Calculated properties

We ran OFR2 on Ti₃Ni₃GeSi₂ [P-62m, hexagonal] and found that its theoretical band gap is 0.0 eV. When antiperovskite Sr3SnO [Pm-3m] is calculated with DFT-PBEsol (remark: without LO-TO splitting), the highest Γ-point phonon frequency is 248 cm^-1. We ran DFT-PBEsol on MgSe [R3m, rhombohedral] and found that its static dielectric constant ε0 is 7. We ran DFT-r2SCAN on SrRu₂O₆ [P-31m, trigonal] (+1.6% biaxial strain in the (10-10) plane) and found that its theoretical band gap is 0.0 eV. Experimentally, unstrained SrRu2O6 (P-31m) has a band gap of 0.4 eV (single crystal, 10 K, Ru L3 RIXS). When SrIrCoB₂ [I-4m2, tetragonal] is calculated with MACE-MPA-0 (machine-learned potential), the atomic volume is 15 Å³/atom. We ran DFT-r2SCAN on Sn₄S₇O [P1, triclinic] and found that its average electron effective mass is 0.40 m₀. When Mo₂TiSi₃ [Amm2, orthorhombic] (-1.5% uniaxial strain along [010]) is calculated with DFT-r2SCAN, the lowest zone-center optical phonon frequency (negative if imaginary) is 112.8 cm^-1. When Sr₂P₂O₇ [C2/m, monoclinic] is calculated with TPSS (remark: doubtful: it includes the strain energy of another functional's geometry), the ΔHf is -2.8 eV per atom.